| Compound | Space group | Case | Method | Result | experimental value |
|---|---|---|---|---|---|
| Pt2SnSi | P21/c | - | DFT-r2SCAN | ΔEf -0.61 eV/atom | - |
| Bi₃I₂O₄Tl | No. 38 | - | r2SCAN+rVV10 | computed energy gap 1.75 eV | - |
| Ba₂IrO₆Sm | No. 225 | - | DFT-PBE | density ρ 7.68 g cm⁻³; energy above the convex hull of competing phases -47 meV atom⁻¹; D(EF) 0.30 per eV per atom | - |
| jacobsite (Fe₂MnO₄) | - | double counting: following, kelvin: 600 | PBEsol+DMFT at 600 K | spectral weight on magnetic ions normalised to the total at the poorer edge of the DMFT energy gap, assigned 0 if there is no gap or a broad band sets it 41 % | - |
| Li₃S₄Ta | No. 137 | - | DFT-r2SCAN | ΔEf -1.29 eV/atom | - |
| Ba2Fe2O5 | P21 | - | DFT-r2SCAN | largest atomic magnetic moment 3.43 μ_B; volume magnetization μ0M 0.00 T; magnetic energy difference ΔE = E_other − EFM (lowest-energy other order) -336.4 meV per magnetic atom | BaFeO2.5 (monoclinic vacancy-ordered perovskite, P21/c): ordered moment 3.8 μB (for Fe, 300 K, neutron powder diffraction) |
| Ba₂Li₅N₇Zr₃ | No. 160 | - | DFT-r2SCAN | computed energy gap 0.00 eV | - |
| Al₂Mg₁₅Sr₂ | No. 166 | - | DFT-r2SCAN | total magnetic moment per atom 0.00 μB/atom | - |